tetragonal TaV2W2Si10 in I4/mmm, no. 139 by DFT-PBEsol -> second-order elastic constant C33 480.9 GPa, second-order elastic constant C44 213.1 GPa, isotropic Poisson ratio (VRH) 0.171
HfTi6Sn4 in R-3m by DFT-PBEsol -> second-order elastic constant C33 266.3 GPa, second-order elastic constant C44 34.17 GPa, isotropic Poisson ratio (VRH) 0.340, longitudinal acoustic velocity (polycrystalline average) 4.820 km s⁻¹, S-wave velocity of the polycrystalline material 2.374 km s⁻¹, Debye temperature derived from elastic moduli 299.4 K
tetragonal LaMo2Si2C in P4/mmm, no. 123 by DFT-HSE06 -> second-order elastic constant C33 313.6 GPa, second-order elastic constant C44 103.9 GPa, isotropic Poisson ratio (VRH) 0.234
tetragonal Ti2TaMn3 in P4/mmm, no. 123 by DFT-PBEsol -> second-order elastic constant C33 390.4 GPa, second-order elastic constant C44 59.31 GPa, isotropic Poisson ratio (VRH) 0.327, longitudinal acoustic velocity (polycrystalline average) 5.933 km s⁻¹, S-wave velocity of the polycrystalline material 3.010 km s⁻¹, Debye temperature derived from elastic moduli 426.1 K
tetragonal ScRh2Pt in P4/mmm, no. 123 by DFT-HSE06 -> second-order elastic constant C33 318.6 GPa, second-order elastic constant C44 145.8 GPa, isotropic Poisson ratio (VRH) 0.273
rhombohedral YAu4Zn3 in R-3m, no. 166 by DFT-PBEsol -> second-order elastic constant C33 122.6 GPa, second-order elastic constant C44 27.82 GPa, isotropic Poisson ratio (VRH) 0.379, longitudinal acoustic velocity (polycrystalline average) 3.489 km s⁻¹, S-wave velocity of the polycrystalline material 1.543 km s⁻¹, Debye temperature derived from elastic moduli 199.6 K
trigonal RuRh7Pt4 in P-3m1, no. 164 by DFT-PBEsol -> second-order elastic constant C33 522.4 GPa, second-order elastic constant C44 125.3 GPa, isotropic Poisson ratio (VRH) 0.294
TlHgInCl6 in P312 by DFT-PBEsol -> second-order elastic constant C33 17.35 GPa, second-order elastic constant C44 7.84 GPa, isotropic Poisson ratio (VRH) 0.364, longitudinal acoustic velocity (polycrystalline average) 2.458 km s⁻¹, S-wave velocity of the polycrystalline material 1.135 km s⁻¹, Debye temperature derived from elastic moduli 122.7 K
Sc4Pd2CuIn in R-3m by DFT-PBEsol -> second-order elastic constant C33 170.6 GPa, second-order elastic constant C44 33.47 GPa, isotropic Poisson ratio (VRH) 0.343, longitudinal acoustic velocity (polycrystalline average) 4.856 km s⁻¹, S-wave velocity of the polycrystalline material 2.376 km s⁻¹, Debye temperature derived from elastic moduli 301.8 K
Ta2WAl in P4/mmm by DFT-HSE06 -> second-order elastic constant C33 364.1 GPa, second-order elastic constant C44 119.8 GPa, isotropic Poisson ratio (VRH) 0.295, longitudinal acoustic velocity (polycrystalline average) 4.938 km s⁻¹, S-wave velocity of the polycrystalline material 2.661 km s⁻¹, Debye temperature derived from elastic moduli 345.6 K
rhombohedral Ni6Zn8Ga in R-3, no. 148 by DFT-PBEsol -> second-order elastic constant C33 264.4 GPa, second-order elastic constant C44 32.72 GPa, isotropic Poisson ratio (VRH) 0.353, longitudinal acoustic velocity (polycrystalline average) 4.874 km s⁻¹, S-wave velocity of the polycrystalline material 2.322 km s⁻¹, Debye temperature derived from elastic moduli 328.2 K
Ba2NiO4 in I4/mmm by DFT-HSE06 -> second-order elastic constant C33 139.6 GPa, second-order elastic constant C44 39.25 GPa, isotropic Poisson ratio (VRH) 0.269
1T-NbS2 in P-3m1, no. 164 by rVV10 -> second-order elastic constant C33 54.18 GPa, second-order elastic constant C44 14.76 GPa, isotropic Poisson ratio (VRH) 0.237
tetragonal BeCd4Se5 in I-4, no. 82 by DFT-PBEsol -> second-order elastic constant C33 74.49 GPa, second-order elastic constant C44 27.48 GPa, isotropic Poisson ratio (VRH) 0.343, longitudinal acoustic velocity (polycrystalline average) 3.860 km s⁻¹, S-wave velocity of the polycrystalline material 1.885 km s⁻¹, Debye temperature derived from elastic moduli 214.4 K
tetragonal Co2PtSi2 in P4/mbm, no. 127 by DFT-PBEsol -> second-order elastic constant C33 426.1 GPa, second-order elastic constant C44 70.66 GPa, isotropic Poisson ratio (VRH) 0.339, longitudinal acoustic velocity (polycrystalline average) 5.859 km s⁻¹, S-wave velocity of the polycrystalline material 2.891 km s⁻¹, Debye temperature derived from elastic moduli 427.1 K
monoclinic Y2O3 in C2/m, no. 12 by DFT-HSE06 -> second-order elastic constant C33 184.6 GPa, second-order elastic constant C44 86.64 GPa, isotropic Poisson ratio (VRH) 0.352, longitudinal acoustic velocity (polycrystalline average) 6.247 km s⁻¹, S-wave velocity of the polycrystalline material 2.984 km s⁻¹, Debye temperature derived from elastic moduli 420.2 K; vs experiment: Y2O3 (Ia-3): Poisson's ratio 0.3, transverse speed of sound 3.67 km/s (polycrystal, 99.99% dense, ultrasonic pulse-echo), Debye temperature 460 K (approximate); Y2O3 (cubic, Ia-3): longitudinal speed of sound 6.66 km/s (polycrystal, 298 K, resonance)
trigonal Pt2ZnGa2 in P-3m1, no. 164 by HISS -> second-order elastic constant C33 289.2 GPa, second-order elastic constant C44 51.01 GPa, isotropic Poisson ratio (VRH) 0.342
tetragonal ScNi2Ge3 in I4/mmm, no. 139 by DFT-PBEsol -> second-order elastic constant C33 221.2 GPa, second-order elastic constant C44 54.94 GPa, isotropic Poisson ratio (VRH) 0.316, longitudinal acoustic velocity (polycrystalline average) 5.348 km s⁻¹, S-wave velocity of the polycrystalline material 2.776 km s⁻¹, Debye temperature derived from elastic moduli 372.8 K
rhombohedral PdPt2Sb2 in R-3m, no. 166 by DFT-PBEsol -> second-order elastic constant C33 222.9 GPa, second-order elastic constant C44 50.47 GPa, isotropic Poisson ratio (VRH) 0.400, longitudinal acoustic velocity (polycrystalline average) 3.835 km s⁻¹, S-wave velocity of the polycrystalline material 1.563 km s⁻¹, Debye temperature derived from elastic moduli 195.6 K
Sc8CS4 in R-3m by DFT-HSE06 -> second-order elastic constant C33 169.9 GPa, second-order elastic constant C44 57.42 GPa, isotropic Poisson ratio (VRH) 0.245
tetragonal Ni5SiSe2 in I4/mmm, no. 139 by rVV10 -> second-order elastic constant C33 71.65 GPa, second-order elastic constant C44 30.43 GPa, isotropic Poisson ratio (VRH) 0.231
Pt2AuAg3 in P-3m1 by DFT-PBEsol -> second-order elastic constant C33 264.0 GPa, second-order elastic constant C44 35.90 GPa, isotropic Poisson ratio (VRH) 0.355, longitudinal acoustic velocity (polycrystalline average) 4.041 km s⁻¹, S-wave velocity of the polycrystalline material 1.914 km s⁻¹, Debye temperature derived from elastic moduli 254.6 K
tetragonal YZnNiGe2 in I-4m2, no. 119 by DFT-PBEsol -> second-order elastic constant C33 198.9 GPa, second-order elastic constant C44 59.47 GPa, isotropic Poisson ratio (VRH) 0.286, longitudinal acoustic velocity (polycrystalline average) 5.107 km s⁻¹, S-wave velocity of the polycrystalline material 2.797 km s⁻¹, Debye temperature derived from elastic moduli 365.4 K
tetragonal Nb2WSi2 in P4/mbm, no. 127 by DFT-PBEsol -> second-order elastic constant C33 310.5 GPa, second-order elastic constant C44 156.9 GPa, isotropic Poisson ratio (VRH) 0.258, longitudinal acoustic velocity (polycrystalline average) 6.549 km s⁻¹, S-wave velocity of the polycrystalline material 3.743 km s⁻¹, Debye temperature derived from elastic moduli 501.3 K
Sc2CoAl4Ge2 in I4/mmm by DFT-PBEsol -> second-order elastic constant C33 222.2 GPa, second-order elastic constant C44 51.01 GPa, isotropic Poisson ratio (VRH) 0.243, longitudinal acoustic velocity (polycrystalline average) 6.522 km s⁻¹, S-wave velocity of the polycrystalline material 3.799 km s⁻¹, Debye temperature derived from elastic moduli 492.2 K
tetragonal SrMgZn in P4/nmm, no. 129 by DFT-PBEsol -> second-order elastic constant C33 41.15 GPa, second-order elastic constant C44 20.75 GPa, isotropic Poisson ratio (VRH) 0.279, longitudinal acoustic velocity (polycrystalline average) 3.803 km s⁻¹, S-wave velocity of the polycrystalline material 2.106 km s⁻¹, Debye temperature derived from elastic moduli 232.2 K
hexagonal Y6GaSb2 in P-62m, no. 189 by DFT-PBEsol -> second-order elastic constant C33 87.35 GPa, second-order elastic constant C44 42.11 GPa, isotropic Poisson ratio (VRH) 0.277, longitudinal acoustic velocity (polycrystalline average) 4.316 km s⁻¹, S-wave velocity of the polycrystalline material 2.396 km s⁻¹, Debye temperature derived from elastic moduli 265.8 K
tetragonal Al2SiTe in I-42d, no. 122 by DFT-PBEsol -> second-order elastic constant C33 86.49 GPa, second-order elastic constant C44 36.67 GPa, isotropic Poisson ratio (VRH) 0.281, longitudinal acoustic velocity (polycrystalline average) 5.364 km s⁻¹, S-wave velocity of the polycrystalline material 2.960 km s⁻¹, Debye temperature derived from elastic moduli 330.6 K
trigonal Pd4Cu3Ga2 in P-3m1, no. 164 by DFT-PBEsol -> second-order elastic constant C33 295.9 GPa, second-order elastic constant C44 48.09 GPa, isotropic Poisson ratio (VRH) 0.365, longitudinal acoustic velocity (polycrystalline average) 4.882 km s⁻¹, S-wave velocity of the polycrystalline material 2.251 km s⁻¹, Debye temperature derived from elastic moduli 318.7 K
HgMoIr2 in P4/mmm by DFT-HSE06 -> second-order elastic constant C33 343.1 GPa, second-order elastic constant C44 95.13 GPa, isotropic Poisson ratio (VRH) 0.303, longitudinal acoustic velocity (polycrystalline average) 4.609 km s⁻¹, S-wave velocity of the polycrystalline material 2.452 km s⁻¹, Debye temperature derived from elastic moduli 325.7 K
trigonal PdNi2Au3Sn6 in P-3m1, no. 164 by DFT-PBEsol -> second-order elastic constant C33 171.7 GPa, second-order elastic constant C44 54.34 GPa, isotropic Poisson ratio (VRH) 0.358, longitudinal acoustic velocity (polycrystalline average) 3.836 km s⁻¹, S-wave velocity of the polycrystalline material 1.803 km s⁻¹, Debye temperature derived from elastic moduli 223.4 K
L10 PdHg by DFT-PBEsol -> second-order elastic constant C33 175.5 GPa, second-order elastic constant C44 56.37 GPa, isotropic Poisson ratio (VRH) 0.376, longitudinal acoustic velocity (polycrystalline average) 3.638 km s⁻¹, S-wave velocity of the polycrystalline material 1.619 km s⁻¹, Debye temperature derived from elastic moduli 211.2 K